formula & symmetry & case & method & remark & result & measured \\
\hline
galena (lead sulfide) & Fm-3m & +1% (001) biaxial strain & PET-OMAD-S (machine-learned potential) & - & volume 26.2 Å³ per atom & unstrained PbS (Fm-3m): volume 25.98 Å³/atom (200 K, diffraction) \\
alpha-GeTe & R3m & -0.8% biaxial strain in the (0001) plane & r2SCAN meta-GGA & - & mean electron mass 0.18 electron masses & - \\
zinc-blende ZnO & - & uniaxial [111] strain of -1.5% & revPBE & - & volume 12.6 Å³ per atom & unstrained ZnO (P63mc): volume 11.90 Å³/atom (298 K, diffraction) \\
ThCr2Si2-type BaPd2As2 & I4/mmm & - & DFT (PBE) & - & volume 22.2 Å³ per atom & - \\
Al & Fm-3m & -0.8% biaxial strain in the (111) plane & DFT (PBEsol) & - & density of states within about 0.2 eV of the Fermi level 0.390 states/eV per atom; mean Fermi velocity 14.96 10⁵ m/s; Drude plasma energy (mean over directions) 12.40 eV; Drude plasma energy (in the basal plane) 12.30 eV; Drude plasma energy (along c) 12.59 eV; resistivity times mean free path, ρλ (mean over directions) 5.053 10⁻¹⁶ Ω m² & unstrained Al (Fm-3m): plasma energy 14.8 eV, plasma energy 15 eV, plasma energy 15.1 eV (Drude plasma energy), product of resistivity and mean free path 7.6 10⁻¹⁶ Ω m² (single crystal, by Fuchs' model, residual resistivity against thickness) \\
fluorite-type nickel disilicide & - & - & PET-OMat-S (machine-learned potential) & - & volume 13.3 Å³ per atom & volume 13.17 Å³/atom (diffraction) \\
Si2GeSn & P-4m2 & +2% (001) biaxial strain & DFT-LDA & - & volume 24.0 Å³ per atom & - \\
zinc-blende copper(I) bromide & - & - & GFN1-xTB (tight binding) & - & hole mass (harmonic mean over directions) 2.054 m_e & hole mass 1.4 m_e \\
MgGeN2 & R3m & +2.4% biaxial strain in the (0001) plane & DFT (PBEsol) & - & volume 12.4 Å³ per atom & - \\
GaBPSb & P3m1 & - & DFT (PBEsol) & doubtful & mean electronic relative permittivity 11.45; long-wavelength refractive index (mean over directions) 3.383 & - \\
antifluorite lithium telluride & - & uniaxial [111] strain of +2.4% & PBE+D3 & doubtful & hole mass (harmonic mean over directions) 0.370 m_e; energy relative to the unstrained cell 3.661 meV/atom; uniaxial stress, positive in tension 2.939 GPa & - \\
fluorite-type strontium chloride & Fm-3m & uniaxial [111] strain of -3% & PBE+D3 & - & volume 28.3 Å³ per atom & unstrained SrCl2 (Fm-3m): volume 28.30 Å³/atom (diffraction) \\